First-principles data

In experiments on Ta (P-421m), the volume is 18.41 Å³/atom (diffraction).
Task: estimate the PBEsol result for omega-Ta [P6/mmm].
Answer: volume 18.0 Å³ per atom

Q: What does PBEsol give for Ba1 Ca1 Si4 [P6/mmm] (superlattice period 1 + 1)?
A: The DOS near EF (about ±0.4 eV) is 0.484 states/eV per atom.

Task: estimate the r2SCAN result for CaCoAuSiGe [P-4m2] (2 + 2 superlattice).
Answer: DOS near EF (about ±0.4 eV) 0.419 states/eV per atom, degree of spin polarisation around EF -9.22 % and maximum spin magnetic moment on a single atom 1.544 μ_B

Q: What does HSE06 give for Hf2CuPd [P21/m] (4 + 4 superlattice)?
A: The volume is 17.7 Å³ per atom.